First-principles data

* low-temperature phase manganese bismuthide (space group P63/mmc, #194): optB88-vdW density of states within about 0.2 eV of the Fermi level 0.488 states/eV per atom, mean Fermi velocity 5.643 10⁵ m/s, spin polarisation near the Fermi level 4.52 %, largest spin moment on one atom 3.422 μB [expt.: ordered moment = 3.5 μB (single crystal, for Mn, 300 K, single-crystal neutron diffraction)]
* fcc palladium: WC density of states within about 0.2 eV of the Fermi level 2.150 states/eV per atom, mean Fermi velocity 2.950 10⁵ m/s, shear modulus (Hill average) 56.18 GPa, Young's modulus (Hill average) 154.2 GPa, elastic constant C11 241.7 GPa, elastic constant C12 180.2 GPa [expt.: shear modulus = 43 GPa (polycrystal, coarse-grained, fully dense), Young's modulus = 113 GPa (291 K), C11 = 227 GPa (cubic, single crystal, 298 K, adiabatic), C12 = 177.1 GPa (single crystal, 293 K, ultrasonic)]
* Ti2W5 (space group Fmmm, #69), +2% axial strain in the [100] direction: PBE density of states within about 0.2 eV of the Fermi level 0.854 states/eV per atom
* Ba2O6RuTa (space group P4/mmm, #123): LDA density of states within about 0.2 eV of the Fermi level 0.390 states/eV per atom, spin polarisation near the Fermi level -7.50 %, largest spin moment on one atom 0.396 μB
* SiC (space group P63/mmc): PBEsol density of states within about 0.2 eV of the Fermi level 0.114 states/eV per atom, energy relative to the P63mc structure 707.9 meV/atom
* Fe4Co3Pd (space group Cmmm), on the lattice of Fe4Co3Ni: PBE density of states within about 0.2 eV of the Fermi level 0.957 states/eV per atom, spin polarisation near the Fermi level -71.07 %, largest spin moment on one atom 2.752 μB
* ZrTi2N3 (space group I4/mmm), +1% biaxial strain in the (001) plane: PBEsol density of states within about 0.2 eV of the Fermi level 0.388 states/eV per atom, energy relative to the unstrained cell 4.128 meV/atom, mean in-plane stress, positive in tension 6.307 GPa
* FeMnNi5Ru (space group Pmm2, #25): BLYP density of states within about 0.2 eV of the Fermi level 1.077 states/eV per atom, spin polarisation near the Fermi level -3.62 %, largest spin moment on one atom 2.775 μB
* C3Ta2V (space group P-3m1, #164), -2.4% strain along the [0001] axis, no transverse cell relaxation: PBE density of states within about 0.2 eV of the Fermi level 0.400 states/eV per atom, energy relative to the unstrained cell 10.63 meV/atom, uniaxial stress, positive in tension -13.52 GPa
* AlGaTi2 (space group Cmmm, #65): PBE density of states within about 0.2 eV of the Fermi level 0.857 states/eV per atom, mean Fermi velocity 3.224 10⁵ m/s, shear modulus (Hill average) 70.94 GPa, Young's modulus (Hill average) 176.8 GPa, Poisson's ratio (Hill average) 0.246, longitudinal speed of sound in a polycrystal 6.487 km/s
* GeHfSi3Ta3 (space group Pm, #6): PBE density of states within about 0.2 eV of the Fermi level 0.541 states/eV per atom
* BaCuO4Zr (space group I4mm, #107), P = 4 GPa: PBE (remark: doubtful) density of states within about 0.2 eV of the Fermi level 0.112 states/eV per atom